Simulation summary

According to PET-OMAD-S+D3(BJ) (machine-learned potential), HfSnS2Se2 [Pm] (+1% uniaxial strain along [001]) has a strain energy of 0.623 meV/atom and a uniaxial tensile stress (negative in compression) of 0.900 GPa.
At the BLYP level, B1 zirconium(III) nitride shows a volume of 13 Å³/atom. When it is measured, the volume is 11.99 Å³/atom (diffraction).
According to GGA-PBE, ordered ZnS0.5Se0.5 [No. 115] (+2% (001) biaxial strain, out-of-plane dimension fixed) has a computed bandgap energy of 1.3 eV.
According to DFT-LDA, Sn2CO6 [No. 5] has a ΔEf of -1.4 eV per atom.